First-principles data

HISS predicts that InScCu4 (F-43m) has a mean atomic volume of 14.7 Å³/atom.
DFT-PBEsol gives MgHg$_{2}$Se$_{2}$Te (Imm2, no. 44) (remark: without LO-TO splitting) an ω$_{max}$(Γ) of 276 1/cm.
r2SCAN+rVV10 gives the molybdenum bromide MoBr$_{3}$ (R$\bar{3}$c, no. 167) (remark: not the ground state) a mean atomic volume of 26.4 Å³/atom. Experiment gives MoBr3 (Pmmn) a volume of 28.70 Å³/atom (298 K, diffraction).
DFT-PBEsol gives the lead silicide PbSi$_{3}$ (C2/m, no. 12) (remark: doubtful: two programs disagree under PBEsol; metallic, and in good metals electrons carry most of the heat; the lattice part leaves out scattering by electrons, so may be too high) an average κ$_{L}$ at 300 K of 10.90 W/m·K and a mean κ$_{lat}$ of the monoisotopic crystal at T = 300 K of 11.09 W/m·K.
DFT-PBEsol gives the tantalum tungsten molybdenum carbide TaWMo$_{2}$C$_{4}$ (P2/m, no. 10) a mean atomic volume of 10.4 Å³/atom.
TM predicts that intermetallic ZnNi$_{2}$Ga (P4/mmm, no. 123) has a mean atomic volume of 11.7 Å³/atom.
PET-OMat-S (machine-learned potential) predicts that the copper tin telluride Cu$_{2}$SnTe$_{3}$ (Imm2, no. 44) (at 4.5 GPa) (remark: without LO-TO splitting) has an ω$_{max}$(Γ) of 206 1/cm.
DFT-PBEsol predicts that GaSiCN (P3m1) (remark: without LO-TO splitting) has an ω$_{max}$(Γ) of 776 1/cm.
GFN1-xTB (tight binding) gives AlB$_{7}$N$_{8}$ (P3m1, no. 156) (+1% (0001) biaxial strain) a mean atomic volume of 6.7 Å³/atom.
PET-OMAD-S (machine-learned potential) predicts that MgCu2Ga (Fm-3m) (remark: without LO-TO splitting) has an ω$_{max}$(Γ) of 281 1/cm.
LAK predicts that intermetallic VSn (I4/mmm, no. 139) has a mean atomic volume of 20.0 Å³/atom.
MACE-MPA-0 (machine-learned potential) gives BeMgCd$_{2}$Te$_{2}$Se$_{2}$ (Cmm2, no. 35) a polycrystalline transverse sound velocity of 1.884 km s⁻¹ and an elastic Debye temperature θ$_{D}$ of 205.3 K.